DFT results

According to PBEsol, TaNb₂C₃ (space group P4/nmm) has an elastic constant C33 of 708.4 GPa, an elastic constant C44 of 174.6 GPa, a ν_VRH of 0.232, a v_L (polycrystal) of 7.777 km/s, a transverse wave speed c_T in a polycrystalline solid of 4.594 km/s and a Debye temperature Θ_D from the average sound velocity of 681.5 K.
At the Stillinger-Weber (force field) level, 2H-ZnSe (at 1 GPa) shows a volume of 22.4 Å^3/atom. Experimentally, ZnSe (P63mc) at ambient pressure has a volume of 22.39 Å³/atom (diffraction).
At the HISS+SOC level, Zr₃AlC₂N₂ (space group P3m1) (on the lattice of Nb3AlC2N2) shows a density of states N(E) averaged over approximately E_F ± 0.2 eV of 0.413 states/eV per atom.
According to PBEsol+DMFT, PdGaO2 (space group R-3m) has a max. long-lived d moment (PM state) of 0.078 μB, a largest instantaneous d-shell moment m_inst of 0.883 μB and a mass enhancement factor of 1.280.
According to WC, Cs₂NaAsBr₂Cl₄ (space group I4/mmm) has a conduction-band effective mass of 0.48 m0.
According to AM05, Y2PdGa (space group P4/mmm) (remark: doubtful: it includes the strain energy of another functional's geometry) has a formation energy of -0.74 eV/atom.
According to PET-OMAD-S (machine-learned potential), CsBr (space group P6₃/mmc) has a volume of 46.2 Å^3/atom.
According to BEEF-vdW, HfZr₂Pt₃Ga₃ (space group Amm2) has a formation energy of -0.91 eV/atom.
According to HSE06, Ti₃Sn (space group Pm3̄m) has a lowest Γ-point phonon frequency excluding acoustic modes (imaginary reported as negative) of 127.3 1/cm.
According to MACE-MPA-0+D3(BJ) (machine-learned potential), LaHfTaO6 (space group P42nm) (remark: without LO-TO splitting) has a maximum zone-center phonon frequency (no LO-TO splitting) of 805 1/cm.
At the HSE06 level, KLaTi₂O₆ (space group C2/m) shows a theoretical E_g of 5.15 eV.
According to DD-PBE0, SiSe₂ (space group P6₃22) has a theoretical lowest direct bandgap of 1.444 eV.